Calculated properties

Compound	Symmetry	Case	measured	Theory	Remark	Result
MnSO4	Cmcm	uniaxial strain ε = +0.8% along [010]	-	SevenNet-0 (machine-learned potential)	-	energy relative to the unstrained cell 0.142 meV/atom; uniaxial stress, positive in tension 0.434 GPa
ZrMoN2	P-3m1	-	-	WC	doubtful	density of states within about 0.2 eV of the Fermi level 0.322 states/eV per atom; mean Fermi velocity 3.480 10⁵ m/s
HfSiO4	Cmmm	-	HfSiO4 (I41/amd): volume = 10.73 Å³/atom (diffraction)	PW91	-	volume 10 Å³/atom
BiCuSeO	P4/nmm	-3% (110) biaxial strain, out-of-plane dimension fixed	-	DFT-PBEsol	-	mean electron mass 0.19 m_e
fluorite-type AuAl2	-	uniaxial strain ε = -0.75% along [001]	-	EAM (force field)	without LO-TO splitting	top optical phonon 194 cm-1
Au2HgSiTe4	I-42m	-	-	MACE-MPA-0+D3(BJ) (machine-learned potential)	-	energy of formation 0.0 eV/atom
Ge2In2O5	P-3m1	-	-	r2SCAN+rVV10	-	hole mass (harmonic mean over directions) 1.180 m_e
MgCd2Te3	P3m1	-	-	PBEsol+D3	-	computed smallest direct gap 1.049 eV